rVV10 gives HfTiSe2Te2 (Cm) a calculated band gap of 0.00 eV.
DFT (PBEsol) gives a Sb dopant on a Ge site (Sb_Ge) in Ba4GeP (Fddd) (1 in 4) a lattice constant a of 10.93 Å, a lattice constant b of 10.96 Å, a lattice constant c of 15.49 Å, a mean distance from the doped site to its 8 nearest neighbours of 3.492 Å and a change in volume per atom of 1.060 %.
MACE-MPA-0 (machine-learned potential) predicts that a neutral W vacancy in W3Mo3Al2 (R32) (32-atom cell, from the pure elements) has a formation energy of 2.55 eV.
HSE06 hybrid DFT gives silver gallium sulfide (Pna21) a volume of 21.8 Å³ per atom. Experiment gives AgGaS2 (I-42d) a volume of 21.15 Å³/atom (diffraction).
HSE12+SOC predicts that the (110) surface of Ti4FeRh (P4/mmm) (8.5 Å film) has a calculated band gap of 0.00 eV.
r2SCAN meta-GGA gives LaCuIn (P31m) a density of states within about 0.4 eV of the Fermi level of 0.603 states/eV per atom.
PET-OMAD-S (machine-learned potential) gives neutral Ti on the Rh site (Ti_Rh) in BaTiRhP2 (I-4m2) (25-atom cell, from the pure elements) a formation energy of 0.43 eV.
HSE06 hybrid DFT predicts that a Cu dopant on a Ru site (Cu_Ru) (site 2 of 2) in 6H-barium ruthenate (P63/mmc) (1 in 6) (remark: doubtful: the cells may be in different spin or electronic states, so their differences needn't come from the stated change) has a substitution energy of -1.62 eV.
DFT (PBEsol) gives a neutral Cl monovacancy (V_Cl) in Fr2AgBiCl6 (Fm-3m) (30-atom cell) a net spin moment of the cell of 1 μB and a largest spin moment on one atom of 0.308 μB.
HSE06 hybrid DFT gives KLiCu2Cl4 (I222) a calculated band gap of 3.70 eV.
SevenNet-l3i5+D3(BJ) (machine-learned potential) gives a Sn dopant on an As site (Sn_As) in Ga7AlP6As2 (Cmm2) (1 in 4) a substitution energy of 1.01 eV.
optPBE-vdW predicts that a Si dopant on a Ga site (Si_Ga) (11-fold site) in TiIrGa5 (P4/mmm) (5% Si) has a density of states within about 0.4 eV of the Fermi level of 0.508 states/eV per atom.
HSE06 hybrid DFT gives a Mn dopant on a Ti site (Mn_Ti) (site 1 of 6) in Magnéli phase Ti5O9 (1 in 10) a density of states within about 0.4 eV of the Fermi level of 0.122 states/eV per atom, a spin polarisation near the Fermi level of 57.49 %, a net spin moment of the cell of 7 μB and a largest spin moment on one atom of 4.152 μB.
MS-PBEl gives the (11-20) surface of BaAgZn2 (R-3m) (4.5 Å film) a density of states within about 0.2 eV of the Fermi level of 0.686 states/eV per atom.
r²SCAN+SOC gives Au4Pd3 (Immm) a density of states within about 0.4 eV of the Fermi level of 0.627 states/eV per atom.
N12 predicts that neutral Se on the S site (Se_S) (next to 1 Mo and 2 Ta) in TaMoS2Se2 (Pmc21) (24-atom cell) has a density of states within about 0.4 eV of the Fermi level of 0.492 states/eV per atom.
r2SCAN meta-GGA gives the (001) surface of Mo4AlS8 (I-4m2) (4.8 Å film) a largest spin moment on one atom of 0.200 μB.
r2SCAN meta-GGA predicts that the Mg3PtPd2 (101) surface (P4/mmm) (11.5 Å film) has a density of states within about 0.2 eV of the Fermi level of 0.295 states/eV per atom.
HSE06 hybrid DFT gives the Fe3Pt2Pd (101) surface (P4/mmm) (10.4 Å film) a density of states within about 0.2 eV of the Fermi level of 0.386 states/eV per atom, a spin polarisation near the Fermi level of -37.53 % and a largest spin moment on one atom of 3.482 μB.
optB86b-vdW predicts that neutral Sn on the S site (Sn_S) (site 2 of 5) in Hf2Sn2S5Se3 (Pm) (24-atom cell, from the pure elements) (remark: doubtful: it includes the strain energy of another functional's geometry) has a formation energy of 3.44 eV.
DFT (PBEsol) predicts that CaSnTeO6 (P312) has a formation energy of -1.84 eV per atom.
DFT (PBEsol) predicts that an I dopant on a Te site (I_Te) (6-fold site) in BaZnTe2O7 (Ama2) (1 in 8) has a net spin moment of the cell of 1 μB and a largest spin moment on one atom of 0.161 μB.
HSE06 hybrid DFT gives a Mn dopant on a Li site (Mn_Li) (site 1 of 2) in lithium hexafluoroplumbate (R3) (1 in 8) (remark: doubtful: the moment doesn't fit the electron count, so bands are partly filled on this k-mesh) a calculated widest gap near the Fermi level of 4.086 eV, a calculated gap between filled and empty levels of 0.000 eV, a net spin moment of the cell of 4.25 μB and a largest spin moment on one atom of 4.115 μB.
r2SCAN meta-GGA predicts that the Ir2ZnAl (110) surface (Fm-3m) (10.6 Å film) has a surface energy of 2.30 J/m².